First-principles data

According to r²SCAN+rVV10, orthorhombic Cs₄TeI₂ (No. 65) has a bulk modulus B_0 of 5 GPa.
According to r2SCAN, orthorhombic AlBiS₃ (No. 62) has a bulk modulus B_0 of 42 GPa.
According to r²SCAN+rVV10, hexagonal NbTa₃N₆ (No. 193) has a bulk modulus B_0 of 221 GPa.
At the r²SCAN+U level, orthorhombic VMg₂O₃ (No. 71) shows a bulk modulus B_0 of 173 GPa.
According to r2SCAN, cubic Sn₄Sr₁₂OS₁₅ (No. 217) has a bulk modulus B_0 of 45 GPa.
According to r2SCAN, hexagonal SnTiO₃ (No. 182) has a bulk modulus B_0 of 32 GPa. In experiments on SnTiO3 (R-3), the bulk modulus is 23 GPa (synchrotron powder diffraction in a diamond anvil cell to 19 GPa).
According to r2SCAN, hexagonal Mo₂LiN₃ (No. 194) has a bulk modulus B_0 of 218 GPa.
According to r²SCAN+rVV10, cubic CuSeS (No. 198) has a bulk modulus B_0 of 84 GPa.
According to r2SCAN, cubic Ru₃ScC (No. 221) has a bulk modulus B_0 of 253 GPa.
According to r2SCAN, trigonal Sc₃O₂N (No. 164) has a bulk modulus B_0 of 194 GPa.
At the r2SCAN level, rhombohedral BiSm₂Te (No. 166) shows a bulk modulus B_0 of 60 GPa.
According to PBEsol, TiSi2-type titanium digermanide has a bulk modulus B_0 of 126 GPa.
At the r²SCAN+rVV10 level, tetragonal SnGaCsTe₄ (No. 125) shows a bulk modulus B_0 of 12 GPa.
According to r2SCAN, orthorhombic gold monosulfide (AuS) (No. 66) has a bulk modulus B_0 of 14 GPa.
At the r²SCAN+U level, tetragonal tungsten(IV) oxide (WO₂) (No. 136) shows a bulk modulus B_0 of 260 GPa.
According to r²SCAN+U, monoclinic CoNi₂KO₆ (No. 15) has a bulk modulus B_0 of 76 GPa.
At the r2SCAN level, hexagonal V₃Zn₃Na₄O₁₂Cl (No. 173) shows a bulk modulus B_0 of 43 GPa.
At the r2SCAN level, rhombohedral Ti₃B₂N₂ (No. 166) shows a bulk modulus B_0 of 278 GPa.
According to r2SCAN, monoclinic Nb₃Ti (No. 10) has a bulk modulus B_0 of 159 GPa.
At the r²SCAN+rVV10 level, trigonal Sn₂Au (No. 164) shows a bulk modulus B_0 of 64 GPa.
According to r2SCAN, tetragonal Be₂CuBS₄ (No. 111) has a bulk modulus B_0 of 109 GPa.
At the r2SCAN level, tetragonal GaReGe (No. 107) shows a bulk modulus B_0 of 204 GPa.
According to r2SCAN, monoclinic Ti₄ZrC₅ (No. 12) has a bulk modulus B_0 of 251 GPa.
At the r2SCAN level, monoclinic CuNiCo₆B₄ (No. 6) shows a bulk modulus B_0 of 257 GPa.
According to r²SCAN+rVV10, PtSiS (Pbca) has a bulk modulus B_0 of 152 GPa.
According to r2SCAN, hexagonal elemental potassium (K) (No. 194) has a bulk modulus B_0 of 3 GPa. Experiment gives K (cubic, Im-3m) a bulk modulus of 3.33 GPa (298 K).
According to r2SCAN, orthorhombic AuPd₂Ra₂ (No. 63) has a bulk modulus B_0 of 42 GPa.
According to r²SCAN+rVV10, monoclinic AlIn₄Li₂As₃Se₄ (No. 5) has a bulk modulus B_0 of 46 GPa.
At the r²SCAN+U level, trigonal PtMn₂O₆ (No. 162) shows a bulk modulus B_0 of 251 GPa.
At the r2SCAN level, cubic Ni₇O₈ (No. 225) shows a bulk modulus B_0 of 194 GPa.
At the r2SCAN level, monoclinic AlLu₃YbSiO₉ (No. 14) shows a bulk modulus B_0 of 142 GPa.
According to r2SCAN, LiRu7N (Cmc21) has a bulk modulus B_0 of 247 GPa.